PBEsol predicts that InGa5P4As2 (space group P1) has a reciprocal of the direction-averaged inverse hole effective mass of 0.153 m₀, a shear modulus (VRH average) of 45.29 GPa, a Hill Young's modulus EH of 113.3 GPa, a νH of 0.251 and a Vickers hardness (empirical model) of 6.839 GPa.

r2SCAN predicts that Ru5Ta (space group Cmmm, orthorhombic) has a density ρ of 13.32 g/cm3, a mean NN distance of 2.639 angstrom, a unit-cell parameter a of 3.824 angstrom, a b of 11.76 angstrom, a lattice constant c of 3.807 angstrom and a mean bond length between the Ru site and its 12 nearest neighbours of 2.715 angstrom.

LDA predicts that Hg3Mg3Se2S4 (space group Cm, monoclinic) has a reciprocal of the direction-averaged inverse hole effective mass of 0.286 m₀.

HSE06 gives AuFe4Zr (space group F-43m, cubic) (biaxially strained by -1% in the (001) plane) an electronic DOS in a window of about ±0.2 eV centered on the Fermi energy of 0.518 states/eV per atom, a degree of spin polarisation around EF of -8.03 %, a highest spin magnetic moment among all atomic sites of 2.998 Bohr magnetons, an E_strained − E_unstrained of 2.143 meV per atom and a ⟨σ∥⟩ (tension positive) of -2.446 GPa.

HSE06 predicts that NbScBa2O6 (space group C2/m, monoclinic) (keeping the Sr2ScNbO6 lattice) has a calculated E_gap of 4.36 eV.

HSE06 predicts that GeSi2 (space group P-3m1, trigonal) (at 2 GPa) has a calculated Eg^dir of 2.035 eV.

rSCAN gives ordered Ge0.3Si0.7 (space group R3m, rhombohedral) (biaxially strained by -0.75% in the (0001) plane) a calculated Eg^dir of 1.558 eV.

r2SCAN gives ordered Cd0.25Zn0.75S (space group Amm2, orthorhombic) (biaxially strained by -1.6% in the (001) plane) a unit-cell parameter a of 3.822 angstrom, a b of 7.678 angstrom, a lattice constant c of 11.28 angstrom, a density ρ of 4.382 g/cm3, a mean NN distance of 2.349 angstrom and a shortest bond length from Cd to its first coordination sphere of 2.481 angstrom.

r2SCAN+rVV10+SOC predicts that PbMgSSe (space group C2/m, monoclinic) has a formation energy of -1.04 eV per atom.

r2SCAN+SOC predicts that Ti2PtAl3 (space group Cmmm) has an electronic DOS in a window of about ±0.2 eV centered on the Fermi energy of 0.598 states/eV per atom.

LDA predicts that Fe2InCu3S6 (space group C2, monoclinic) (remark: not the ground state; doubtful: it includes the strain energy of another functional's geometry) has a formation energy of -0.41 eV per atom.

PET-OMAD-S+D3(BJ) (machine-learned potential) gives Sr2ZnPBi (space group P21/m) a bulk modulus B of 34 GPa.

PBEsol predicts that CuAl4 (space group R-3m) has a bulk modulus B of 95 GPa.

LDA gives Cu4AgTi (space group F-43m, cubic) a volume of 12.5 Å³/atom.

PBEsol predicts that chalcopyrite silver aluminum sulfide (biaxially strained by +1.2% in the (110) plane) (remark: without LO-TO splitting) has a maximum zone-center phonon frequency (no LO-TO splitting) of 428 cm-1.

r2SCAN gives Bi2Sc4AsTe (space group Cmmm, orthorhombic) an electronic DOS in a window of about ±0.2 eV centered on the Fermi energy of 0.380 states/eV per atom.

SevenNet-l3i5 (machine-learned potential) gives GaPdZr2 (space group P4/mmm, tetragonal) (remark: doubtful: it relaxed to a cell whose proportions differ from the given one's by over 8%) a shear modulus (VRH average) of 18.73 GPa, a Hill Young's modulus EH of 53.49 GPa, a single-crystal elastic constant C11 of 130.9 GPa, a single-crystal elastic constant C12 of 112.7 GPa, a single-crystal elastic constant C13 of 137.4 GPa and a single-crystal elastic constant C33 of 177.2 GPa.

HSE06 predicts that Sn3Ga7 (space group C2/m, monoclinic) has a formation energy of 0.11 eV per atom.

r2SCAN predicts that Sc2Sr3O5S (space group P4/mmm, tetragonal) has a lowest optical phonon frequency at Γ (imaginary shown as negative) of 38.61 cm-1, a direction-averaged optical dielectric constant of 4.197, a static refractive index n(0) averaged over directions of 2.049 and an extraordinary minus ordinary refractive index of -0.007.

GW (G₀W₀@HSE06) predicts that 3C-aluminum nitride (ε = +1.5% along [111], all other strain components zero) has a calculated Eg^dir of 6.288 eV. In the lab, AlN (F-43m) shows a smallest direct gap of 5.93 eV (film, spectroscopic ellipsometry).

PBEsol gives palladinite (palladium oxide) a volume of 12.4 Å³/atom. In experiments on it, the volume is 12.23 Å³/atom (diffraction).

HSE06 predicts that ordered Ba0.5Ca0.5MgIn (space group P-3m1, trigonal) has a single-crystal elastic constant C33 of 47.89 GPa, a single-crystal elastic constant C44 of 16.72 GPa, a νH of 0.209, a longitudinal sound speed in the polycrystalline material of 3.871 km/s, a shear sound speed (polycrystalline) of 2.347 km/s and a Debye temperature from elastic constants of 244.8 K.

MS-B86bl predicts that AgSrAsO4 (space group Cmcm, orthorhombic) has a reciprocal of the direction-averaged inverse hole effective mass of 1.536 m₀.

PBEsol predicts that ZnRhHfSc (space group P4mm, tetragonal) (remark: doubtful) has an electronic DOS in a window of about ±0.2 eV centered on the Fermi energy of 0.835 states/eV per atom and a mean magnitude of the group velocity on the Fermi surface of 2.930 10⁵ m/s.